Task: estimate the a Pourbaix diagram (r2SCAN, with tabulated energies of ions and oxides) result for LaHo3(OH)12 (P-6) (pH: 7).
Answer: driving force to decompose in water at pH 7 and 1.23 V 0.03 eV per atom, share of its atoms other than O and H that dissolve or leave as gas at pH 7 and 1.23 V 100 % and volume of the solids with oxygen that it turns into at pH 7 and 1.23 V, over its own 0.0

Task: estimate the DFT (r2SCAN) result for the (110) surface plane of Cu<sub>2</sub>BiBS<sub>4</sub> (I-4, tetragonal) (remark: perhaps lowered by a distortion).
Answer: surface energy 0.22 J/m²

Task: estimate the DFT (r2SCAN) result for BeMgSi<sub>2</sub>N<sub>4</sub> (I-4, tetragonal).
Answer: volume 9.4 Å³ per atom

Q: What does DFT (r2SCAN) give for Co7NiSi16 (Fm-3m)?
A: The bulk modulus is 196 GPa.

Task: estimate the DFT (r2SCAN) result for half-Heusler MgLiSb (F-43m, cubic).
Answer: calculated band gap 1.53 eV

Task: estimate the DFT (r2SCAN) result for FeB (P-6m2, hexagonal) (remark: the magnetic order is undecided).
Answer: net moment 0.00 μB per atom
Experiment gives FeB (Pnma) a saturation moment per atom of 0.56 μB (extrapolated to 0 K).

Q: What does HSEsol give for Zn<sub>8</sub>Mg<sub>3</sub>TlTe<sub>12</sub> (P1, triclinic)?
A: The energy of formation is -0.62 eV per atom.

Q: What does r2SCAN+rVV10 give for Cd3AsI3 (Cmc21)?
A: The density is 5.11 g/cm³, the energy above competing phases is 21 meV/atom and the cohesive energy is 2.13 eV/atom.

Task: estimate the DFT (r2SCAN) result for the (100) surface of KGa3O5 (Pna21).
Answer: ionization potential 5.82 eV

Q: What does DFT (r2SCAN) give for Co<sub>3</sub>MnWTiGe<sub>3</sub> (Pmn2<sub>1</sub>, orthorhombic) (remark: the magnetic order is undecided)?
A: The net moment is 0.23 μB per atom.

Task: estimate the DFT (r2SCAN) result for Sc<sub>3</sub>SiB<sub>4</sub> (Pmmm, orthorhombic).
Answer: bulk modulus 160 GPa

Q: What does RPBE give for the (001) surface plane of ZnNi<sub>10</sub>V<sub>3</sub> (C2/m, monoclinic)?
A: The adsorption energy of O by RPBE is 0.23 eV, the adsorption energy of CO by RPBE is -1.37 eV and the adsorption energy of O less that of CO by RPBE is 1.60 eV.